r2SCAN run on MnOsO4 (#65) finished: calculated energy band gap = 0.00 eV
HSE06 run on Rb2NaAs7 (#1) finished: calculated energy band gap = 2.19 eV
PBE run on KZnSb (#129) finished: calculated energy band gap = 0.00 eV
r2SCANh run on Mg5SeS4 (#166) finished: calculated energy band gap = 3.25 eV
HSE06 run on rock-salt calcium sulphide (#225) finished: calculated energy band gap = 3.41 eV [experiment: band gap = 4.41 eV]
HSE06 run on CsCd4P3 (#123) finished: calculated energy band gap = 1.19 eV
r2SCAN+rVV10 run on TiTa2NbS2 (#99) finished: calculated energy band gap = 0.00 eV
r2SCAN+U run on Cs5Co2F12 (#160) finished: calculated energy band gap = 0.73 eV
r2SCANh run on Li5Cu3S4 (#111) finished: calculated energy band gap = 2.76 eV
HSE06 run on antimony(III) sulfide (Sb2S3) (#5) finished: calculated energy band gap = 1.53 eV [experiment: Sb2S3 (orthorhombic stibnite, Pnma): band gap = 1.7 eV (single crystal, optical absorption)]
r2SCAN run on ZnBe2CrN4 (#7) finished: calculated energy band gap = 1.31 eV
HSE06 with spin-orbit coupling run on cubic PbTiO3 (Pm-3m) finished: calculated energy band gap = 2.69 eV
r2SCAN+U run on NaMnB2O5 (#2) finished: calculated energy band gap = 2.42 eV
HSEsol run on MgBe4TeSe4 (#4) finished: calculated energy band gap = 3.71 eV
PBEsol run on ZnMnSe2 (#115) finished: calculated energy band gap = 1.38 eV
HSE06 run on Y2Mg3N4 (#156) finished: calculated energy band gap = 2.35 eV
HSE06 run on Ho2SeS2 (#5) (remark: 4f levels left out) finished: calculated energy band gap = 3.08 eV
r2SCAN run on Mn5Ge3N8 (P1) finished: calculated energy band gap = 0.15 eV
HSE06 run on MgAl2O(BO3)2 (#167) finished: calculated energy band gap = 6.81 eV
PBE run on LiAlSi2N4 (P1) finished: calculated energy band gap = 3.95 eV
DD-r2SCANH with spin-orbit coupling run on Rh2O3 (Pbca) finished: calculated energy band gap = 1.58 eV [experiment: band gap = 1.2 eV (III)]
HSE06 run on HfSnO3 (#160) finished: calculated energy band gap = 3.70 eV
an optimally tuned hybrid with spin-orbit coupling run on strontium tetrafluoroberyllate (SrBeF4) (#88) finished: calculated energy band gap = 13.56 eV
r2SCAN run on Ca3Ir4Si4 (#217) finished: calculated energy band gap = 0.00 eV